Simulation summary

crystal & space group & case & observed & theory & remark & result \\
\hline
monoclinic Al3GaP3Sb & Cm & - & - & PET-OMat-S (machine-learned potential) & without LO-TO splitting & maximum zone-center phonon frequency (no LO-TO splitting) 410 1/cm \\
NbVPd2 & P4/mmm & - & - & RPA@r²SCAN & - & formation energy per atom -0.3 eV atom⁻¹ \\
rhombohedral Ga2In3Sb5 & R3m & - & - & GGA-PBEsol & without LO-TO splitting & maximum zone-center phonon frequency (no LO-TO splitting) 205 1/cm \\
tetragonal Ti2Ta2GeSi & P4mm & +0.75% shear deformation between [110] and [001] & - & HISS+SOC & - & computed band gap Eg 0.0 eV \\
monoclinic Zn4MgSe3Te2 & Cm & - & - & GGA-PBEsol & - & computed minimum vertical band gap 1.178 eV \\
orthorhombic W3S8O & Cmmm & under 6 GPa & - & MACE-MPA-0 (machine-learned potential) & - & atomic volume 23 Å^3/atom \\
orthorhombic Si2CN4 & Aea2 & (001) in-plane biaxial strain of +1%, no out-of-plane cell relaxation & - & r²SCAN & - & lowest zone-centre optic mode frequency (negative when imaginary) 119.4 1/cm; direction-averaged optical dielectric constant 3.348; direction-averaged n(0) 1.830 \\
tetragonal LiRbTeO4 & I-4 & - & - & PET-OMat-S+D3(BJ) (machine-learned potential) & - & elastic stiffness c44 9.30 GPa; ν_VRH 0.273; longitudinal sound speed in the polycrystalline material 3.446 km/s; transverse sound velocity vt of the polycrystalline aggregate 1.926 km/s; Debye temperature (elastic) 241.4 K \\
WRu3Si2 & P4/mmm & - & - & LDA & - & DOS within ~0.2 eV of EF 0.383 states/eV per atom \\
monoclinic Zn3PbTeSSe2 & Cm & - & - & GGA-PBEsol & - & static dielectric constant κ 15 \\
tetragonal GaAlSe5 & I-4 & under 1.5 GPa & - & MS0 & - & atomic volume 24 Å^3/atom \\
cubic GaSe & Fm-3m & - & GaSe (hexagonal): density = 5.03 g/cm³ (300 K) & r²SCAN & - & theoretical density 6.032 g/cc; mean nearest-neighbor separation 2.735 angstrom; a 5.471 angstrom; average Ga-site bond length (6 nearest neighbors) 2.735 angstrom \\
rhombohedral NiPdGe2Si2 & R-3m & - & - & HISS & - & computed band gap Eg 0.0 eV \\
tetragonal Ga2GeTe & I-42d & - & - & optPBE-vdW & - & atomic volume 28 Å^3/atom \\
trigonal Ga3InN3As & P3m1 & - & - & r²SCAN & - & formation energy per atom -0.2 eV atom⁻¹ \\
chalcopyrite AgInS2 & I-42d & +1.5% shear strain between [100] and [001] & - & HSE & without LO-TO splitting & maximum zone-center phonon frequency (no LO-TO splitting) 331 1/cm \\
tetragonal Ni5TiSb & P4/mmm & - & - & GGA-PBEsol & - & resistivity ρ at 300 K 64 μΩ cm \\
Zn5Hg2S6Se & Imm2 & - & - & HSE & - & computed band gap Eg 1.4 eV \\
KAs4O6Cl & P6/mmm & - & a = 5.252, c = 8.88 Å (X-ray diffraction) & r²SCAN & - & a 5.257 angstrom; c-axis lattice parameter 8.925 angstrom; theoretical density 3.655 g/cc; mean nearest-neighbor separation 2.060 angstrom \\
cubic Ni4PdCr & F-43m & in the unit cell of WPdNi4 & - & MS-PBEl & - & DOS within ~0.2 eV of EF 1.614 states/eV per atom; near-EF spin polarization 18.20 %; maximum spin magnetic moment on a single atom 3.206 μ_B \\
orthorhombic Zn3Cd2S2Se3 & Imm2 & -1.5% axial strain in the [010] direction & - & r²SCAN & - & lowest zone-centre optic mode frequency (negative when imaginary) 33.16 1/cm; direction-averaged optical dielectric constant 6.134; direction-averaged n(0) 2.477 \\
Fe2Co & I4/mmm & - & - & PBEsol+SOC & - & net magnetization 2.3 μ_B/atom \\
Ni3CuPt2 & C2/m & - & - & EAM (force field) & - & atomic volume 12 Å^3/atom \\
Lu2Rh3Ge & R-3m & - & - & GGA-PBEsol & - & atomic volume 17 Å^3/atom \\
monoclinic Ag2Pd3Ni5 & C2 & - & - & EAM (force field) & - & atomic volume 14 Å^3/atom \\
hexagonal HfSi2 & P6222 & in the unit cell of VSi2 & - & AM05 & - & DOS within ~0.2 eV of EF 0.342 states/eV per atom \\
hexagonal Zn2Y2Te & P-6m2 & - & - & GGA-PBEsol & - & DOS within ~0.2 eV of EF 0.614 states/eV per atom; Hill-averaged shear modulus GH 37.15 GPa; polycrystalline Young's modulus (Hill) 94.72 GPa; elastic stiffness c11 119.5 GPa; elastic stiffness c12 48.82 GPa; elastic stiffness c13 53.06 GPa \\
monoclinic ScYSrTe4 & P2/m & - & - & GGA-PBEsol & - & computed minimum vertical band gap 0.404 eV \\
rhombohedral Sc2CaB2O7 & R32 & under 2 GPa & - & MACE-MPA-0 (machine-learned potential) & - & atomic volume 16 Å^3/atom \\
trigonal Hg2Cd4SSe5 & P3m1 & - & - & PBEsol+D3(BJ) & doubtful: the gap is so narrow that the bands may be crossed or inverted & computed minimum vertical band gap 0.042 eV \\
orthorhombic Mo5Ti3 & Amm2 & - & - & PET-OMat-S (machine-learned potential) & - & atomic volume 16 Å^3/atom \\
D022-GaMn3 & - & +2% axial strain in the [001] direction & unstrained GaMn3 (D0_22, I4/mmm): saturation moment per atom = 0.1 μB & GGA-PBEsol & - & net magnetization 0.4 μ_B/atom \\